First-principles data

Task: estimate the HSE06, corrected for spin-orbit coupling result for VMg2BiO6 (Pnma, No. 62).
Answer: ΔEf -2.29 eV atom⁻¹

Q: What does r2SCAN give for half-Heusler FeNbSb?
A: The ΔEf is -0.26 eV atom⁻¹.

Task: estimate the LDA result for baghdadite (ZrCa3Si2O9).
Answer: ΔEf -3.48 eV atom⁻¹

Experimentally, CeN (Fm-3m) has a formation enthalpy of -78 kcal/mol, or -1.69 eV/atom (298 K).
Q: What does HSE06+D3 give for rock-salt CeN?
A: The ΔEf is -1.66 eV atom⁻¹.

When Mn2Ti (P63/mmc) is measured, the formation enthalpy is -86.75 kJ/mol (298 K, drop calorimetry).
Q: What does PET-OMat (a learned potential that was trained on PBE), at its own relaxed structure and not DFT's give for Mn2Ti Laves phase?
A: The ΔEf is -0.27 eV atom⁻¹.

In experiments on WCaO4 (I41/a), the formation enthalpy is -1641 kJ/mol (tetragonal).
Q: What does BEEF-vdW give for scheelite WCaO4?
A: The ΔEf is -2.71 eV atom⁻¹.

Task: estimate the HSE06 result for TiMgLa2O6 (P21/c, No. 14).
Answer: ΔEf -3.41 eV atom⁻¹

Q: What does revPBE give for Fe4O5 (Cmcm, No. 63)?
A: The ΔEf is -0.99 eV atom⁻¹.

Q: What does PBE+D3 give for NiSO4·H2O (C2/c, No. 15) (remark: D3 may have made this false)?
A: The ΔEf is -1.16 eV atom⁻¹.

Q: What does MS2 give for T′-CuNd2O4?
A: The ΔEf is -2.66 eV atom⁻¹.

Q: What does r2SCAN+D4 give for zircon-type ScPO4 (I41/amd, No. 141)?
A: The ΔEf is -3.22 eV atom⁻¹.

Q: What does PBE0 give for lillianite Bi2Pb3S6 (remark: it relaxed far from the starting structure)?
A: The ΔEf is -0.47 eV atom⁻¹.

Task: estimate the PBE+D3 result for Fe2P-type Pt2Ge (P-62m).
Answer: ΔEf -0.38 eV atom⁻¹

Experimentally, Ba2SiO4 (Pnma) has a formation enthalpy of -544.8 kcal/mol, or -3.375 eV/atom.
Q: What does r2SCAN0 give for β-K2SO4-type Ba2SiO4?
A: The ΔEf is -3.31 eV atom⁻¹.

Q: What does HSE06 give for perovskite CaCsCl3?
A: The ΔEf is -2.44 eV atom⁻¹.

Task: estimate the MS2 result for Co3Sn2S2 (R-3m).
Answer: ΔEf -0.34 eV atom⁻¹

Q: What does r2SCAN+D3 give for Tl3AsS4 fangite (remark: D3 may have made this false)?
A: The ΔEf is -0.38 eV atom⁻¹.

Q: What does PBE+D3 give for KB6 (Pm-3m, No. 221)?
A: The ΔEf is -0.03 eV atom⁻¹.

In the lab, Bi2Se3 (R-3m) shows a formation enthalpy of -33.45 kcal/mol (298 K, thermochemical measurement).
Q: What does optB86b-vdW give for rhombohedral Bi2Se3 (R-3m)?
A: The ΔEf is -0.39 eV atom⁻¹.

Task: estimate the r2SCAN0 result for Cd2Re2O7 (Fd-3m).
Answer: ΔEf -1.51 eV atom⁻¹

Measurements on Ge3N4 (phase not stated) find a formation enthalpy of -15.1 kcal/mol, or -0.0935 eV/atom (298 K).
Task: estimate the RPBE result for beta-Ge3N4.
Answer: ΔEf 0.15 eV atom⁻¹

Q: What does r2SCAN, corrected for spin-orbit coupling give for Cs3Sb2Br9 (P-3m1)?
A: The ΔEf is -1.34 eV atom⁻¹.

Task: estimate the MS2 result for CuCa2O3 (Immm, No. 71).
Answer: ΔEf -2.26 eV atom⁻¹

Q: What does HSE06 give for Na2Zn3Se4O12 (C2/c, No. 15)?
A: The ΔEf is -1.22 eV atom⁻¹.